monoclinic SrBiO3
functional: r²SCAN+rVV10
volume: 15.4 Å³/atom
experimental value: volume 15.38 Å³/atom (diffraction)

Pb16AuZr15O48 (P1)
functional: r2SCAN meta-GGA
volume: 14.5 Å³/atom

ordered NdTe0.5Se0.5 (R3m)
functional: r²SCAN+rVV10
volume: 29.0 Å³/atom

Lu24Cu7NbO48 (P1)
functional: r²SCAN+U
volume: 12.3 Å³/atom

ordered Hg0.25Cd0.75Te (I-42m)
functional: HSEsol
volume: 33.9 Å³/atom

cubic silver(I) molybdate
functional: r²SCAN+U+rVV10
volume: 14.1 Å³/atom
experimental value: volume 14.45 Å³/atom (298 K, diffraction)

Rh7Ga (Fm-3m)
functional: r2SCAN meta-GGA
volume: 13.7 Å³/atom

ReCu63 (Fm-3m)
functional: r2SCAN meta-GGA
volume: 11.5 Å³/atom

Ti8NiCu3 (P4/mmm)
functional: r2SCAN meta-GGA
volume: 15.0 Å³/atom

double perovskite NaGdMgWO6
functional: r²SCAN+U
volume: 11.6 Å³/atom

MnNiP2 (Pmc21)
functional: r²SCAN+rVV10
volume: 11.9 Å³/atom

Sc2ZrBC3 (P4/mmm), no spin
functional: r2SCAN meta-GGA
volume: 12.2 Å³/atom